Calculated properties

Q: What does r2SCAN give for the (100) surface of Pd2GeSi in P21 (14.8 Å film)?
A: The work function φ is 4.6 eV.

Task: estimate the PET-OMat-S (machine-learned potential) result for trigonal indium gallium nitride (In3Ga5N8) in #156.
Answer: B_0 143 GPa

Task: estimate the PBEsol result for Se substituting for P in WP in I41md (1 in 18).
Answer: a 3.217 Å, unit-cell edge length c 11.15 Å, average bond length at the dopant site (6 nearest neighbors) 2.529 Å and relative variation of the volume per atom 0.812 %

Q: What does PBE give for MgSnZn8O10 in P-4?
A: The computed band gap is 0.7 eV.

Q: What does LDA give for the neutral nitrogen self-interstitial (N_i) in monoclinic GeSi5N8 in #6 (42-atom supercell, referenced to the pure elements) (remark: doubtful: it includes the strain energy of another functional's geometry)?
A: The E_f is 4.2 eV.

Q: What does r2SCAN+rVV10 give for rhombohedral iron vanadium oxide (FeVO3) in #161?
A: The E_f is -2.2 eV/atom.

Q: What does PBE give for ε-FeSi-type NiSi(1 1 0) surface (thickness t = 9.6 Å)?
A: The surface formation energy is 1.0 J/m2.

Q: What does r2SCAN give for Sb substituting for Te (next to 6 Sn) in Sn3PbTe4 in Pm-3m (1 in 16) (remark: doubtful)?
A: The substitution energy E_sub is 0.6 eV.

Task: estimate the PBE result for zincblende SnC in #216.
Answer: computed band gap 0.6 eV

Task: estimate the LDA result for a sheet of SnCdSSe in R3m (2 layers).
Answer: computed minimum direct band gap 0.743 eV

Q: What does r2SCAN+rVV10 give for tetragonal Si5Ge2C in #111?
A: The B_0 is 109 GPa.

Task: estimate the vdW-DF-cx result for the (1 1 1) face of cuprite (Cu2O) (thickness t = 12.5 Å).
Answer: ionization potential (IP) 4.9 eV
As measured, it has an ionisation energy of 5.54 eV (cuprite, simple cubic, (111) face, 300 K, photoemission with 6 eV laser light).